Simulation summary

Crystal	Symmetry	Case	Method	Remark	Result	experiment
tetragonal scheelite BiVO4	I41/a	+1.6% biaxial strain in the (001) plane	PBEsol	-	volume per atom 12.8 Å3/atom	unstrained BiVO4 (Pbcn): volume 13.51 Å³/atom (diffraction)
MnN2Si	R-3m, no. 166	-	r2SCAN	not the ground state	magnetic moment per atom 0.00 μB/atom	-
Mg2O3Pb	Immm, no. 71	-	MACE-MPA-0 (machine-learned potential)	-	formation enthalpy -2.15 eV per atom	-
Fe13Ge3	Pm-3m, no. 221	-3% uniaxial strain along [111]	PET-OMat-S (machine-learned potential)	-	E_strained − E_unstrained 9.865 meV atom⁻¹; applied uniaxial stress (σ > 0 for tension) -9.612 GPa	-